DFT results

Ba2Te2SeS in P1 by optB88-vdW => average volume per atom 37.1 Å³/atom
CuAu-ordered copper aluminum sulfide by r2SCAN => average volume per atom 18.3 Å³/atom; vs experimental value: CuAlS2 (I-42d): volume = 18.38 Å³/atom (diffraction)
NaO in C2/m by PBEsol => average volume per atom 13.7 Å³/atom; vs experimental value: NaO (P-62m): volume = 12.48 Å³/atom (diffraction)
AgCuSi in F-43m by PBEsol => average volume per atom 15.7 Å³/atom